Simulation summary

Crystal & Space group & Case & Functional & Volume [Å³ per atom] & expt. \\
\hline
Sn2Si5C2Ge5 & R3m & +2% uniaxial strain along [0001] & PET-MAD-S 1.6 (machine-learned potential) & 20.1 & - \\
Bi$_5$SbS$_6$ & P3m1 & - & PBE+D3(BJ) & 26.4 & - \\
PtPdGeSi & P21/m & -1% biaxial strain in the (001) plane & PET-OMat-S (machine-learned potential) & 15.9 & - \\
cubic barium zirconate & - & (001) biaxial strain, ε = +3% & AM05 & 15.4 & unstrained BaZrO3 (Pm-3m): volume 14.73 Å³/atom (diffraction) \\
Bi7Sb & R3m & -2% uniaxial strain along [0001] & PBE & 36.0 & - \\
Ti$_2$Ag & I4/mmm & external pressure of 4.5 GPa & EAM (force field) & 17.2 & - \\
InGa$_4$AlN$_6$ & Cm & uniaxially strained by +2% along [100] & GFN1-xTB (tight binding) & 13.6 & - \\
In3GaNAs3 & R3m & - & PET-OMat-S (machine-learned potential) & 25.1 & - \\
FeB4 & Pnnm & +1.5% biaxial strain in the (010) plane & PET-OMAD-S (machine-learned potential) & 7.2 & unstrained FeB4 (Pnnm): volume 7.28 Å³/atom (diffraction) \\
SiO2 & P6222 & at 6 GPa & non-SCC DFTB (tight binding) & 12.5 & SiO2 (P6222) at ambient pressure: volume 13.23 Å³/atom (diffraction) \\
lanthanum yttrium oxide & Cm & - & r2SCAN & 15.2 & - \\
tantala & Pmmn & - & r2SCAN & 13.8 & Ta2O5 (Pmmm): volume 12.73 Å³/atom (diffraction) \\